SrGaSnH (space group P3m1, trigonal); PBEsol (remark: without LO-TO splitting); ω_max(Γ) 1191 cm^-1
Ta2VCN2 (space group Amm2, orthorhombic); PBEsol (remark: without LO-TO splitting); ω_max(Γ) 754 cm^-1
zirconium monophosphide (ZrP) (space group Fm-3m, cubic); PET-OMAD-S (machine-learned potential) (remark: without LO-TO splitting); ω_max(Γ) 329 cm^-1
hcp zinc metal; PBEsol (remark: without LO-TO splitting); ω_max(Γ) 136 cm^-1; vs experiment: highest zone-centre phonon = 4.57 THz (hcp, 80 K, Γ3+ mode)
rock-salt scandium monoarsenide (space group Fm-3m, cubic), at 5 gigapascals; r2SCAN (remark: without LO-TO splitting); ω_max(Γ) 261 cm^-1
ZB gallium monoarsenide; bond-order (force field) (remark: without LO-TO splitting); ω_max(Γ) 305 cm^-1; vs experiment: highest zone-centre phonon = 269.1 cm⁻¹ (polycrystal, 295 K, micro-Raman)
Ni2TlS2 (space group I4/mmm, tetragonal); PBEsol (remark: without LO-TO splitting); ω_max(Γ) 316 cm^-1
zinc-blende ZnSe (space group F-43m, cubic), (001) in-plane biaxial strain of +2.4%, no out-of-plane cell relaxation; Stillinger-Weber (force field) (remark: without LO-TO splitting); ω_max(Γ) 325 cm^-1; vs experiment: unstrained ZnSe (zinc blende, F-43m): highest zone-centre phonon = 205 cm⁻¹ (powder, 300 K, Raman scattering)